Simulation summary

PBE+D3(BJ) predicts that HgSrPBr (space group Pmm2, no. 25) (-1% strain applied along the [010] axis) has a volume of 29 Å³ per atom.
PBE predicts that SnSi4C5 (space group R3m) has a formation energy of 0.1 eV per atom.
PBEsol predicts that gallium dichloride (GaCl2) (space group Pnna, no. 52) (+1.5% (001) biaxial strain) has a lattice constant a of 7.186 Å, a lattice constant b of 9.604 Å, a lattice constant c of 9.417 Å, a density of 2.874 g/cm³, a mean distance to the nearest neighbour of 2.330 Å and a shortest distance from Cl to its first shell of neighbours of 2.190 Å. Experiment gives GaCl2 (Pnna) a = 7.223, b = 9.721, c = 9.542 Å (diffraction, on the paper's own axes). Experiment gives unstrained GaCl2 (Pnna) a density of 2.74 g/cm³.
PET-MAD-S 1.6 (machine-learned potential) predicts that SnGeS2 (space group P4/mmm, no. 123) has a volume of 22 Å³ per atom.
r2SCAN predicts that tungsten disilicide (WSi2) (space group Fm-3m, no. 225) has a density of states within about 0.2 eV of the Fermi level of 0.708 states/eV per atom, a mean Fermi velocity of 5.350 10⁵ m/s and an energy relative to the P6222 structure of 825.9 meV/atom.
PBEsol gives Ge7Si3 (space group R3m) a formation energy of 0.0 eV per atom.
RPBE gives CsCl-type MnHg (space group Pm-3m, no. 221) a volume of 18 Å³ per atom. Experiment gives it a volume of 18.21 Å³/atom (diffraction).
PBEsol gives BST50 (BaSrTi2O6) (space group Fm-3m, no. 225) a volume of 12 Å³ per atom.
PBEsol gives zirconium titanate (ZrTiO4) (space group Pmn2_1, no. 31) (-1.6% (010) biaxial strain) a volume of 18 Å³ per atom.
PBEsol gives Hf2ScNaO6 (space group Pmm2, no. 25) a density of 6.461 g/cm³, a mean distance to the nearest neighbour of 2.069 Å, a lattice constant a of 3.979 Å, a lattice constant b of 8.159 Å, a lattice constant c of 4.124 Å and a mean distance from the Sc site to its 4 nearest neighbours of 2.087 Å.
PBE predicts that anti-NiAs-type niobium nitride has a volume of 11 Å³ per atom. Experimentally, it has a volume of 10.55 Å³/atom (diffraction).
PET-OMAD-S (machine-learned potential) predicts that Pd2GeSi (space group Pmn2_1, no. 31) has a volume of 15 Å³ per atom.
TPSS predicts that Pt3TeSe5 (space group P3m1, no. 156) (+2.4% (0001) biaxial strain) (remark: doubtful) has a density of states within about 0.2 eV of the Fermi level of 0.351 states/eV per atom.
PBEsol predicts that HgCdMg2Te4 (space group Cm, no. 8) (+1.5% (001) biaxial strain) has a hole mass (harmonic mean over directions) of 0.228 m_e, an energy relative to the unstrained cell of 2.174 meV/atom and a mean in-plane stress, positive in tension of 0.697 GPa.
PBEsol predicts that a sheet of TaMoS2Se2 has a work function of 5.6 eV.
HSE06@PBE predicts that beta-potassium bismuth sulfide has a computed band gap of 2.1 eV. When it is measured, the band gap is 1.55 eV (powder, diffuse reflectance).
MACE-MPA-0 (machine-learned potential) gives Ti3HfO8 (space group P-4m2, no. 115) ([110], [001] shear strain component = +2.25%) (remark: doubtful: the cells may differ in a second way, such as a distortion that only some of them made, so their differences needn't come from the stated change) an energy relative to the unstrained cell of 0.699 meV/atom.
PET-MAD-S 1.6 (machine-learned potential) gives HfGeZr2O8 (space group P1) (-0.75% uniaxial strain along [100]) a volume of 11 Å³ per atom.
PW91 predicts that Ni2CoSi6 (space group I4/mmm, no. 139) has a volume of 13 Å³ per atom.
PET-OMat-S (machine-learned potential) predicts that mercury chromium sulfide (HgCr2S4) (space group Fd-3m, no. 227) (-3% strain applied along the [001] axis) has an energy relative to the unstrained cell of 3.241 meV/atom and a uniaxial stress, positive in tension of -1.750 GPa.
PET-OMat-S (machine-learned potential) predicts that alpha-quartz silica has a volume of 13 Å³ per atom. As measured, it has a volume of 12.58 Å³/atom (diffraction).
PBEsol gives TiSi3O8 (space group C222, no. 21) a computed smallest direct gap of 3.255 eV.
PBEsol predicts that Mo3Ni (space group P2/m, no. 10) (in the WMo3 lattice) has a density of states within about 0.2 eV of the Fermi level of 1.087 states/eV per atom and a mean Fermi velocity of 2.963 10⁵ m/s.
LDA (VWN) gives a sheet of boron antimonide (BSb) a computed band gap of 0.0 eV.